Compound & Symmetry & Case & Theory & Remark & Result & experiment \\
\hline
4H-silicon carbide & P6_3mc & +2.4% shear strain between [11-20] and [1-100] & GW (G₀W₀@PBE) & - & calculated smallest direct gap 4.184 eV & unstrained SiC (3C, F-43m): smallest direct gap = 6.0 eV (298 K) \\
CuAu-type In0.5Ga0.5P & - & - & PBEsol & - & elastic constant C13 56.57 GPa; elastic constant C33 113.2 GPa; elastic constant C44 52.45 GPa; Poisson's ratio (Hill average) 0.270; Vickers hardness (empirical estimate) 6.114 GPa; longitudinal speed of sound in a polycrystal 5.333 km/s & - \\
Pt2 Te6 V1 & - & 2D sheet & PBEsol & doubtful: it includes the strain energy of another functional's geometry & energy of formation -0.19 eV per atom & - \\
ordered W0.5Mo0.5SSe & P-6m2 & -0.5% uniaxial strain along [1-100] & r2SCAN+D3(BJ) & - & volume 19.1 Å³ per atom & - \\
Fe1 La1 Se3 & Pm-3m & on the lattice of LaFeS3 & SCAN & - & net moment 0.54 μB per atom & - \\
C1 N1 Ta1 V1 & R3m & - & MACE-MPA-0 (machine-learned potential) & - & energy of formation -0.79 eV per atom & - \\
NaBaNbBiO6 & F-43m & at 4 GPa & PBE & - & volume 14.8 Å³ per atom & - \\
InCuH2O2 & P-4m2 & - & PBE & - & volume 11.3 Å³ per atom & - \\
Ag & Fm-3m & +2.4% uniaxial strain along [110] & PBE & - & energy relative to the unstrained cell 2.211 meV/atom; uniaxial stress, positive in tension 1.706 GPa & - \\
Fe3 Ni4 & C2/m & - & r²SCAN & - & density of states within about 0.2 eV of the Fermi level 0.787 states/eV per atom; spin polarisation near the Fermi level -62.94 %; largest spin moment on one atom 3.003 μB & - \\
ordered Si0.5Ge0.5 & P-3m1 & - & Tersoff (force field) & - & shear modulus (Hill average) 56.35 GPa; Young's modulus (Hill average) 138.8 GPa; elastic constant C11 166.4 GPa; elastic constant C12 52.44 GPa; elastic constant C13 39.87 GPa; elastic constant C33 178.8 GPa & - \\
Mo2 S4 Se1 Ta1 Te1 & - & 2D sheet & revPBE & doubtful & work function 4.95 eV & - \\
Cr2Te3 & R-3 & +1.2% uniaxial strain along [0001] & PBEsol & - & largest spin moment on one atom 2.755 μB; energy relative to the unstrained cell 0.437 meV/atom; uniaxial stress, positive in tension 0.528 GPa & Cr2Te3 (P-31c): ordered moment = 2.78 μB (for Cr, the largest of three Cr sites, by neutron scattering, on a single crystal) \\
Mn2PdZn & P4/mmm & - & PET-OMat-S (machine-learned potential) & - & energy of formation -0.07 eV per atom & - \\
S8 Sb1 Ta1 & P422 & - & PET-OMat-S (machine-learned potential) & - & bulk modulus 46 GPa & - \\
ordered GaTe0.25Se0.5S0.25 & P3m1 & - & PBE+D3(BJ) & - & volume 24.9 Å³ per atom & - \\
Cs2 I9 Pb3 Tl1 & P-3m1 & - & PET-OMAD-S (machine-learned potential) & - & lowest optical phonon at the zone centre (negative if imaginary) -36.82 cm⁻¹ & - \\
TiSiO4 (titanium orthosilicate) & F-43m & - & PBEsol & - & volume 20.5 Å³ per atom & - \\
Au1 Bi1 F4 & Cmmm & - & PBE+D3(BJ) & - & volume 19.4 Å³ per atom & - \\
R8 silicon & - & - & CHGNet 0.3.0 (machine-learned potential) & - & volume 18.5 Å³ per atom & Si (Fd-3m): volume = 20.02 Å³/atom (diffraction) \\
Mg1 Mo1 O3 & Cmcm & - & LAK & - & calculated band gap 0.00 eV & - \\
α-mercuric sulfide & - & - & LDA & - & shear modulus (Hill average) 18.65 GPa; Young's modulus (Hill average) 48.31 GPa; elastic constant C11 60.38 GPa; elastic constant C12 20.47 GPa; elastic constant C13 31.43 GPa; elastic constant C33 72.23 GPa & C11 = 35 GPa (α (cinnabar)), C12 = 7.02 GPa (α (cinnabar), single crystal, constant electric field), C13 = 8.66 GPa (α (cinnabar), single crystal, constant electric field), C33 = 50.92 GPa (α (cinnabar), single crystal, constant electric field) \\
hexagonal gallium(II) telluride & - & - & PBE+D3(BJ) & - & density 5.477 g/cm³; mean distance to the nearest neighbour 2.563 Å; lattice constant a 4.073 Å; lattice constant c 16.66 Å; mean distance from the Te site to its 3 nearest neighbours 2.679 Å & a = 4.06, c = 16.96 Å (GaS type); GaTe (monoclinic, C2/m): density = 5.44 g/cm³ \\
Hf2 O6 Pb1 Sr1 & P4/mmm & - & MACE-MPA-0 (machine-learned potential) & without LO-TO splitting & top optical phonon 769 cm⁻¹ & - \\
HfWO4 & P21 & +2.4% uniaxial strain along [100] & r²SCAN & - & energy relative to the unstrained cell 5.107 meV/atom; uniaxial stress, positive in tension 6.506 GPa & - \\
Hf1 O4 Sn1 & Cmmm & - & PBEsol & without LO-TO splitting & top optical phonon 762 cm⁻¹ & - \\
rhombohedral BTO & - & - & WC & - & hole mass (harmonic mean over directions) 1.558 m_e & - \\
1T-PtSe2 & P-3m1 & -2% uniaxial strain along [0001] & LDA & - & volume 18.9 Å³ per atom & unstrained PtSe2 (P-3m1): volume = 20.18 Å³/atom (diffraction) \\
Ca3 Se1 Te2 & P-6m2 & - & PET-OMat-S (machine-learned potential) & - & lowest optical phonon at the zone centre (negative if imaginary) 55.35 cm⁻¹ & - \\
Cr1 Na1 Se2 & C2/m & at 3 GPa & PBE & not the ground state & longest distance from Na to its first shell of neighbours 2.914 Å; change in volume -5.504 % & - \\
Ag1 C2 K1 Mo2 & P-6m2 & +1.5% uniaxial strain along [0001], other dimensions held & RPBE & - & density of states within about 0.2 eV of the Fermi level 0.683 states/eV per atom; energy relative to the unstrained cell 1.980 meV/atom; uniaxial stress, positive in tension 2.395 GPa & - \\
ordered Si0.5Sn0.5 & Cm & +1% biaxial strain in the (001) plane & PBE0 & - & calculated band gap 1.11 eV & - \\